La2Hf2O5Se2 (space group No. 139), (101) surface plane, 8.0 Å thick | N12 | electron affinity (EA) 2.34 eV
Cu2SnS3, (010) film, about 11 Å thick (on the ordered crystal's own axes) | MS0 | electron affinity (EA) 4.57 eV
Ca3SnSe4 (space group P4/mmm), (110) surface, 11.8 Å film | hybrid DFT (HSE06) | electron affinity (EA) 2.47 eV
BaSrCdPBi (space group No. 36), (110) surface plane, 13.3 Å thick | rMS-RPBEl | electron affinity (EA) 1.83 eV
Mg2TaN3 (space group No. 12), (010) surface plane, 13.9 Å thick | DFT-LDA | electron affinity (EA) 4.37 eV
TlIn4I5 (space group No. 71), (100) surface plane, 9.6 Å thick | WC | electron affinity (EA) 2.75 eV
Ge2Si5C (space group No. 8), (010) surface plane, 5.5 Å thick | hybrid DFT (HSE06) (remark: doubtful: the cells may differ in a second way, such as a distortion that only some of them made, so their differences needn't come from the stated change) | electron affinity (EA) 4.65 eV
HfSeH2 (space group No. 166), freestanding sheet, 3-layer-thick film | TASK | electron affinity (EA) 4.38 eV
tetragonal potassium borohydride, (100) surface plane, 7.0 Å thick | DFT (PBEsol) | electron affinity (EA) 1.14 eV
ε-indium monoselenide (space group No. 187), freestanding sheet, 2-layer-thick film | SCAN | electron affinity (EA) 4.49 eV; vs measured: InSe (layered, R3m): electron affinity = 4.45 eV (few layers)
Rb2LiVS4 (space group No. 70), (010) surface plane, 6.5 Å thick | hybrid DFT (HSE06) | electron affinity (EA) 2.77 eV
RbSb2 (space group No. 12), (110) surface plane, 4.0 Å thick | HISS (remark: doubtful: the k-mesh, or the interpolation on it, may be too coarse) | electron affinity (EA) 3.35 eV
MgCd2Zn2Se5 (space group No. 160), (11-20) surface plane, 8.3 Å thick | optPBE-vdW | electron affinity (EA) 4.29 eV
PdPS (palladium phosphide sulfide) (space group No. 60), freestanding sheet, 1-layer | r²SCAN+rVV10 | electron affinity (EA) 4.57 eV
CsBr3 (cesium tribromide) (space group No. 166), (11-20) surface plane, 9.6 Å thick | DFT (r2SCAN) | electron affinity (EA) 4.37 eV
CuGaOS (space group No. 14), (001) surface plane, 14.7 Å thick | hybrid DFT (HSE06) | electron affinity (EA) 3.78 eV
Hf2TiS5Se, sheet | HSEsol | electron affinity (EA) 5.24 eV
RbScTe2 (space group No. 166), (11-20) surface plane, 8.5 Å thick | r²SCAN+D3(BJ)-ATM | electron affinity (EA) 2.89 eV
CaAg2SiSe4 (space group No. 23), (100) surface plane, 7.0 Å thick | DFT (PBEsol) | electron affinity (EA) 4.09 eV
Pb3SnS4 (space group No. 11), (010) surface plane, 6.2 Å thick | SCAN+rVV10 | electron affinity (EA) 3.85 eV
Ca4BiTe2Br (space group No. 139), (100) surface plane, 6.3 Å thick | DFT (PBEsol) | electron affinity (EA) 2.95 eV
Ag2GeTe3 (space group No. 36), (010) surface plane, 11.4 Å thick | SCAN+rVV10 | electron affinity (EA) 4.59 eV
PtSbAs (space group No. 198), (001) surface plane, 6.2 Å thick | N12-SX | electron affinity (EA) 4.23 eV
PbTe (lead telluride), slab cut parallel to the (11-20) plane, ~11 Å thick | hybrid DFT (HSE06) | electron affinity (EA) 4.23 eV